La2Co3 (space group Cmce, No. 64), uniaxial [100] strain of +3% / GGA-PBE / V/N: 19.2 A^3/atom; vs observed: unstrained La2Co3 (Cmce): volume 19.59 Å³/atom (diffraction)